NbW₂MoC₄ [Cmm2, #35]; GGA-PBE; unit-cell parameter a: 5.700 angstrom; cell length b: 5.897 angstrom; c: 5.108 angstrom; calculated density: 11.70 g cm⁻³; average nearest-neighbor distance: 2.201 angstrom
WCo₃PtPd₃ [P4̄m2, #115]; GGA-PBEsol; net magnetization: 0.40 μB per atom
Zn2SSe [P3m1], P3m1 order with 12% unlike pairs; GGA-PBEsol; relative energy vs. the P3m1 ordering with 38% heteroatomic pairs: -0.294 meV per atom
cubic SrHfO₃ [Pm3̄m, #221]; PBE+U; computed lowest direct band-gap energy E_dir: 4.040 eV; vs lab value: SrHfO3 (Pnma): band gap 6.1 eV (film, spectroscopic ellipsometry)
zincblende InN; MACE-MPA-0 (machine-learned potential); Voigt–Reuss–Hill shear modulus: 46.88 GPa; Young's modulus E in the Hill approximation: 123.4 GPa; elastic constant C11: 147.2 GPa; elastic constant C12: 93.87 GPa; elastic constant C44: 68.38 GPa; isotropic Poisson ratio (VRH): 0.316
wurtzite InAs [P63mc]; PBE0 (remark: doubtful: the run may have ended in a false, metastable or unconverged electronic or spin state); computed VBM–CBM gap: 0.00 eV; vs lab value: InAs (wurtzite, P63mc): band gap 0.48 eV (nanostructure, 10 K, polarized photocurrent spectroscopy)
In₂Ga₆TeSe₇ [P3m1, #156]; LDA; electron band mass: 0.07 mₑ
CdI2-type MgI₂, +3.38% shear strain between [1-100] and [11-20]; GW (G₀W₀@LDA); computed VBM–CBM gap: 4.96 eV
Ag5In3Sn4 [Pmm2]; GGA-PBEsol; electronic density of states near the Fermi level (within about 0.4 eV): 0.367 states/eV per atom
Al₂NP [R3m, #160], -2.25% uniaxial strain along [0001]; PET-OMat-S+D3(BJ) (machine-learned potential); wavenumber of the lowest-lying optical phonon at the Brillouin zone centre (negative if imaginary): 144.6 1/cm
Ag₂PbTiO₄ [I4̄m2, #119]; MACE-MPA-0 (machine-learned potential); cell volume per atom: 14.3 A^3/atom
TiO₂ [P3₁21, #152], +2% biaxial strain in the (0001) plane, other dimensions held; Buckingham (force field); elastic strain energy: 7.937 meV per atom; direction-averaged in-plane stress σ_ip (positive for tension): 2.886 GPa
Lu2RhCoC2 [Pmmm]; GGA-PBE; cell volume per atom: 15.0 A^3/atom
Ni₃Cu₃Sn₂ [R3̄m, #166], at 5 GPa; GGA-PBEsol; cell volume per atom: 12.7 A^3/atom
β-GaS [P6₃/mmc, #194]; LDA; computed VBM–CBM gap: 1.37 eV; vs lab value: band gap 2.53 eV
Cd₂OS [P3m1, #156], +3.6% biaxial strain in the (0001) plane; rev-vdW-DF2; elastic strain energy: 14.65 meV per atom; direction-averaged in-plane stress σ_ip (positive for tension): 2.922 GPa
CsSnBr₃ [Pm3̄m, #221], on the lattice of CsSnI3; GGA-PBEsol; average nearest-neighbor distance: 3.334 angstrom; mean Br-site bond distance (CN = 2): 3.079 angstrom
rutile-type RuO₂, at 1.5 GPa; GGA-PBE; c-axis resistivity scaling figure of merit (ρ_0λ): 11.54 10⁻¹⁶ Ω m²
ZrMoN₂ [R3̄m, #166]; GGA-PBEsol; cell volume per atom: 10.8 A^3/atom
MgCu2-type ZrV₂, -2.4% biaxial strain in the (001) plane; r²SCAN; wavenumber of the lowest-lying optical phonon at the Brillouin zone centre (negative if imaginary): -34.86 1/cm
P₂O₃ [P4₂/mcm, #132]; r²SCAN; cell volume per atom: 10.8 A^3/atom; vs lab value: P2O3 (P21/m): volume 16.60 Å³/atom (diffraction)
ScNbCS [R3m], -1.6% uniaxial strain along [0001]; r²SCAN; unit-cell parameter a: 3.360 angstrom; c: 17.51 angstrom; calculated density: 5.295 g cm⁻³; average nearest-neighbor distance: 2.331 angstrom; shortest S–X distance (X in the first shell): 2.587 angstrom; longest S bond length in the first coordination shell: 2.661 angstrom
orthorhombic CrB, +2% uniaxial strain along [010], other dimensions held; r²SCAN (remark: without LO-TO splitting); highest Γ-point phonon frequency: 825 1/cm
HfPtSe₄ [P2/m, #10]; PBE+D3(BJ); E_f: -0.76 eV atom⁻¹
CdCl2-type NiCl₂; LDA (VWN)+U (remark: doubtful); direction-averaged hole mass m_h (harmonic mean): 1.337 mₑ
SbNbTe₄ [P6̄m2, #187], -1.2% uniaxial strain along [1-100]; r²SCAN; computed VBM–CBM gap: 0.00 eV
B₃AlP₄ [Cm, #8]; r²SCAN; cell volume per atom: 13.7 A^3/atom
ZrTa₅CN₅ [P3m1, #156]; r²SCAN; calculated density: 13.63 g cm⁻³; average nearest-neighbor distance: 2.200 angstrom; unit-cell parameter a: 3.006 angstrom; c: 16.78 angstrom; mean Ta-site bond distance (CN = 6): 2.218 angstrom
In2TeSe [R3m], at 2 GPa; PBE+D3(BJ) (remark: doubtful: the gap is so narrow that the bands may be crossed or inverted); computed lowest direct band-gap energy E_dir: 0.140 eV
Cs₂GeCl₃I₃ [R3m, #160]; SevenNet-l3i5+D3(BJ) (machine-learned potential); bulk modulus B_0: 13 GPa
Al₄PAs₂Sb [Pmm2, #25], +1% uniaxial strain along [001]; GGA-PBEsol; cell volume per atom: 23.8 A^3/atom
rhombohedral BaTiO3 [R3m]; AM05; cell volume per atom: 13.0 A^3/atom; vs lab value: volume 12.83 Å³/atom (diffraction)